DFT results

Formula  Symmetry  System  Functional  Remark  Calculated lowest direct bandgap [eV]  measured
Mg2SiO4  I4/mmm  at 2.5 GPa  HSE06@PBE  -  6.098  Mg2SiO4 (forsterite, Pnma) at ambient pressure: band gap = 8.8 eV (298 K, approximate value)
MgHg3S3Se  Pm  +2% biaxial strain in the (001) plane  PBE  doubtful: the gap is so narrow that the bands may be crossed or inverted  0.061  -
calcium dibromide  -  2D form  RPBE  -  5.328  -
CuCl  Fm-3m  -  r2SCAN  -  2.399  CuCl (F-43m): band gap = 3.4 eV (4 K)